Bulk modulus: theory against experiment

AlB2-type MnB2. Calculations give 196 GPa with r2SCAN meta-GGA and 201 GPa with r2SCAN+rVV10. Measurements give 169.9 GPa (powder, X-ray diffraction in a diamond anvil cell).

Chevrel-phase SnMo6S8. Calculations give 70 GPa with r2SCAN+rVV10 and 88 GPa with DFT (PBEsol). Experiment gives 84 GPa (high-pressure synchrotron powder diffraction).

β-Ga2Se3 (Cc). Calculations give 32.6 GPa with DFT (PBEsol), 34.6 GPa with r2SCAN meta-GGA, 38 GPa with r2SCAN+rVV10, 32 GPa with HSE06 hybrid DFT and 30.87 GPa with PET-OMAD-S (machine-learned potential). Experiment gives 51 GPa (powder, high-pressure X-ray diffraction).

gamma-P3N5. Calculations give 146 GPa with r2SCAN meta-GGA, 127 GPa with DFT (PBE) and 152 GPa with r2SCAN+rVV10. In the lab it is 116 GPa (powder, synchrotron XRD in a diamond anvil cell to 32.6 GPa).

hexagonal Na3P (P63/mmc). Calculations give 25.15 GPa with DFT (PBE), 28.59 GPa with CHGNet 0.3.0 (machine-learned potential), 27 GPa with r2SCAN meta-GGA, 29.56 GPa with DFT-LDA and 25.96 GPa with DFT (PBEsol). Experiment gives 26.5 GPa (hexagonal Na3As-type, powder, 300 K, XRD pressure-volume data).

B2 CaO. Calculations give 120 GPa with AFQMC. Measurements give 130 GPa (B2, 298 K, high-pressure phase, extrapolated to zero pressure, X-ray compression).

Mn3V2O8 (Cmce). Calculations give 113 GPa with r2SCAN+U, 113 GPa with r2SCAN meta-GGA and 115 GPa with r2SCAN+U+rVV10. In the lab it is 106 GPa (high-pressure X-ray diffraction to 12 GPa) and 116 GPa (high-pressure XRD to 12 GPa).

δ3-MoN. Calculations give 387 GPa with DFT-LDA, 348 GPa with OFR2, 333 GPa with DFT (PBE), 366.9 GPa with DFT (PBEsol) and 345 GPa with r2SCAN meta-GGA. Experiment gives 360 GPa (polycrystal, ultrasonic velocities).